formula & space group & case & functional & V/N [Å^3/atom] & lab value \\
\hline
defect chalcopyrite mercury selenogallate & - & (110) biaxial strain, ε = -2% & DFT-PBEsol & 24.8 & - \\
Sn2Si & Imma & -0.5% uniaxial strain along [010] & DFT-PBE & 30.5 & - \\
AlGa₂Sb₃ & I4̄m2, tetragonal & - & WC & 29.2 & - \\
ordered Mg₀.₅Cd₀.₅Ge₀.₅Si₀.₅O₃ & R3, rhombohedral & (0001) biaxial strain, ε = -3% & DFT-PBEsol & 9.7 & - \\
silver metaantimonate (AgSbO₃) & R3̄c, rhombohedral & - & SevenNet-l3i5 (machine-learned potential) & 12.4 & AgSbO3 (Fd-3m): volume = 13.44 Å³/atom (298 K, diffraction) \\
Au3In2Sb & C2/m & - & PET-OMAD-S (machine-learned potential) & 20.9 & - \\
AgTaO3 & Pm-3m & - & DFT-PBEsol & 12.4 & AgTaO3 (R3c): volume = 12.10 Å³/atom (diffraction) \\
Ti5NiSnGe & Amm2 & - & PET-OMat-S (machine-learned potential) & 16.5 & - \\
As₄In₆PSb & Pm, monoclinic & - & DFT-PBE & 30.2 & - \\
CoNi₃ & Cmmm, orthorhombic & (001) biaxial strain, ε = +1% & MEAM (force field) & 11.1 & - \\
MoNNb & P3m1, trigonal & - & DFT-PBEsol & 12.8 & - \\
wurtzite indium monoantimonide & - & - & revPBE & 37.2 & InSb (F-43m): volume = 33.85 Å³/atom (diffraction) \\
indium dichloride (InCl₂) & Pnna, orthorhombic & - & DFT-r2SCAN & 31.7 & - \\
L10 FeNi & P4/mmm, tetragonal & (001) biaxial strain, ε = +1.5% & DFT-PBEsol & 11.0 & unstrained FeNi (P4/mmm): volume = 11.49 Å³/atom (diffraction) \\
ordered InGa₀.₅Al₀.₅S₃ & R3, rhombohedral & - & DFT-PBEsol & 19.6 & - \\
Mg3Hg3S4Se2 & Cm & - & DFT-PBEsol & 20.9 & - \\
ordered SnS₁.₇₅Se₀.₂₅ & Pm, monoclinic & - & PET-OMAD-S+D3(BJ) (machine-learned potential) & 21.5 & - \\
Hf₃S₄Se₂ & P1̄, triclinic & - & r2SCAN+D3(BJ) & 23.3 & - \\
AlVO4 & P-421m & - & SevenNet-0 (machine-learned potential) & 9.9 & - \\
CGe₅Si₄Sn₂ & P3m1, trigonal & - & DFT-r2SCAN & 21.8 & - \\
AsCaIn & P6₃/mmc, hexagonal & - & PET-MAD-S 1.6 (machine-learned potential) & 25.5 & - \\
Al₂O₆SiZn & P3̄m1, trigonal & - & PBE+D3(BJ) & 10.3 & - \\
NaCl-type aluminium antimonide & - & - & PET-OMAD-S (machine-learned potential) & 23.0 & AlSb (F-43m): volume = 28.86 Å³/atom (diffraction) \\
BiCl3 & Pm-3m & -1% biaxial strain in the (001) plane & PET-MAD-S 1.6 (machine-learned potential) & 38.7 & unstrained BiCl3 (Pna21): volume = 27.58 Å³/atom (diffraction) \\
ordered W₀.₇₅Mo₀.₂₅Te₂ & Pmm2, orthorhombic & - & rev-vdW-DF2 & 25.4 & - \\
ScAlO3 perovskite & Pnma & - & DFT-PBEsol & 9.3 & volume = 9.30 Å³/atom (diffraction) \\
ordered HgBr₀.₅I₀.₅ & I4mm, tetragonal & (110) biaxial strain, ε = +3% & SevenNet-0 (machine-learned potential) & 39.7 & - \\
ordered In₀.₇₅Ga₀.₂₅Te & I422, tetragonal & (001) biaxial strain, ε = +1% & DFT-r2SCAN & 32.7 & - \\
cubic perovskite cesium triiodogermanate & - & - & MACE-MPA-0 (machine-learned potential) & 43.7 & CsGeI3 (R3m): volume = 42.79 Å³/atom (293 K, diffraction) \\
ordered Cd₀.₅Zn₀.₅O & P3m1, trigonal & - & PET-MAD-S 1.6 (machine-learned potential) & 13.9 & - \\
rock-salt scandium monosulphide & Fm3̄m, cubic & - & DFT-PBEsol & 17.0 & volume = 17.23 Å³/atom (diffraction) \\
vanadium(IV) oxide(R) & - & - & DFT-r2SCAN & 9.7 & volume = 9.77 Å³/atom (diffraction) \\